Calculated properties

formula	space group	system	theory	remark	electron affinity [eV]	expt.
wurtzite ZnO	P63mc	(10-10) surface, 14.2 Å film	PBE+D3	-	4.98	electron affinity = 4.6 eV (single crystal, (10-10) face, sputtered and annealed, extrapolated to time zero after annealing, ARUPS)
chalcopyrite CuAlS2	I-42d	(110) surface, 5.7 Å film	DFT-LDA	-	4.73	-
(100) anti-Ruddlesden–Popper Ca4Bi2O surface	-	9.4 Å film	DFT (r2SCAN)	-	2.70	-
HfZrS4	-	2D form	DFT (PBE)	-	5.24	-
Hf2N2ClBr	#160	2D form, 2 layers	PBE+D3(BJ)	doubtful	4.11	-
(110) zinc-blende SiGe surface	-	9.9 Å film, hydrogen-capped	DFT (PBE)	-	3.44	-
(110) Sn2F3I surface	#63	8.1 Å film	DFT (PBEsol)	-	2.82	-
(100) TiWO5 surface	#31	5.7 Å film	DFT (PBE)	-	5.15	-
(11-20) Cd4HgS5 surface	#160	6.2 Å film	DFT (r2SCAN)	-	4.13	-
(001) rock-salt strontium monosulfide surface	-	14.9 Å film	PBE+D3(BJ)	-	1.69	-
2H-tungsten(IV) sulfide	#194	2D form, 2 layers	HSE06@PBE	-	3.54	WS2 (R3m): electron affinity = 3.62 eV (film, 1 layer, inverse photoemission with UPS)
Ge3Si	R3m	(11-20) surface, 7.9 Å film, hydrogen-capped	DFT (PBE)	-	3.08	-
r-boron nitride	#160	2D form, 3 layers	DFT (r2SCAN)	doubtful	1.31	BN (cubic, F-43m): electron affinity = -0.3 eV
(100) CsCNS surface	#62	12.3 Å film	r2SCAN+D3(BJ)-ATM	-	0.90	-
In2AlP3	Cc	(010) surface, 18.2 Å film	DFT-LDA	-	4.36	-
(001) SnGeO4 surface	#113	6.1 Å film	DFT (PBEsol)	-	6.52	-
InGaZnO4	R3m	(11-20) surface, 4.9 Å film	hybrid DFT (HSE06)	-	4.03	-
rutile (titanium(IV) oxide)	-	(100) surface plane, 11.5 Å film	HSEsol	-	5.13	TiO2 (rutile, P42/mnm): electron affinity = 4 eV (single crystal, derived from Au barrier height, assuming effective mass 9 m0, Au Schottky barrier)
InSb (indium monoantimonide)	-	(110) surface plane, 4.6 Å film	RPBE	-	3.29	electron affinity = 4.59 eV (single crystal, (110) face, photoelectric threshold minus gap)
(100) β-gallia surface	#12	11.8 Å film	DFT (PBE)	-	4.47	electron affinity = 4 eV (single crystal, (100) face, photoemission spectroscopy)
Tl2SnCl6 (thallium hexachlorostannate)	#225	(111) surface plane, 5.9 Å film	DFT (PBE)	-	4.61	-
(010) monoclinic hafnium dioxide surface	-	10.3 Å film	RPBE	-	1.14	HfO2 (phase not stated): electron affinity = 2.7 eV
(11-20) CdZnSe2 surface	#156	6.2 Å film	DFT (r2SCAN)	-	3.73	-
(11-20) Sn2SiGe3 surface	#156	4.2 Å film, hydrogen-capped	DFT (PBEsol)	-	3.20	-